Task: estimate the r²SCAN result for ordered ReS1.5Se0.5 (P3m1).
Answer: net magnetic moment μ 0.27 μB per atom

Q: What does GGA-PBEsol give for AlB2-type magnesium diboride (P6/mmm)?
A: The DOS within ~0.2 eV of E_F is 0.233 states/eV per atom and the Fermi-surface average of v_F is 8.449 10⁵ m/s.

Task: estimate the HSE result for ordered BaZr0.5Ti0.5O3 (Pmm2) (at p = 12 GPa).
Answer: calculated energy band gap 3.87 eV
Measurements on BaZr0.5Ti0.5O3 (alloy, Pm-3m) at ambient pressure find a band gap of 3.3 eV (diffuse reflectance).

Task: estimate the PET-OMat-S (machine-learned potential) result for Co1 Ni1 Ru1 Ti1 (F-43m).
Answer: ΔH_f -0.15 eV per atom